Hg1 S3 Se2 Zn4 (space group Imm2, No. 44) was studied in r²SCAN, where its volume equals 22.0 Å³ per atom.

Mo1 O12 W3 (space group I4mm, No. 107) (+1% biaxial strain parallel to (110)) was studied in GGA-PBEsol, where its volume equals 14.1 Å³ per atom.

Within MS0, Br1 F3 Pd1 Tl2 (space group Amm2, No. 38) is found to have a volume of 22.7 Å³ per atom.

Ag4 In1 Sb1 Sn2 (space group I4/mmm, No. 139) was studied in GGA-PBEsol, where its volume equals 22.8 Å³ per atom.

Within PET-OMat-S (machine-learned potential), Ga1 Ni1 S8 W4 (space group F$\bar{4}$3m, No. 216) is found to have a volume of 17.5 Å³ per atom.

Fe1 Ga1 Mo1 (space group Imm2, No. 44) (↑↑↓ spin order) was studied in GGA-PBEsol, where its volume equals 12.8 Å³ per atom.

Ge4 Hf1 Pd2 Ti1 (space group P4mm, No. 99) was studied in GGA-PBEsol, where its volume equals 16.0 Å³ per atom.

In experiments on unstrained Mg14 O24 Si5 (Pbam), the volume is 9.72 Å³/atom (diffraction). Within PET-MAD-S 1.6+D3(BJ) (machine-learned potential), Mg14 O24 Si5 (space group Pbam, No. 55) (-1% biaxial strain parallel to (001)) is found to have a volume of 9.5 Å³ per atom.

Ag2 In5 (space group C2/m, No. 12) was studied in AM05, where its volume equals 22.6 Å³ per atom.

C4 Ge3 Si3 (space group R3m, No. 160) (external pressure of 1 GPa) was studied in r²SCAN+rVV10, where its volume equals 12.9 Å³ per atom.

Cd2 Ga1 Na1 O4 (space group I$\bar{4}$2m, No. 121) was studied in HSE, where its volume equals 14.8 Å³ per atom.

Within GGA-PBEsol, Ag3 Y4 Zn1 (space group P4/mmm, No. 123) (+1% biaxial strain parallel to (001)) is found to have a volume of 22.8 Å³ per atom.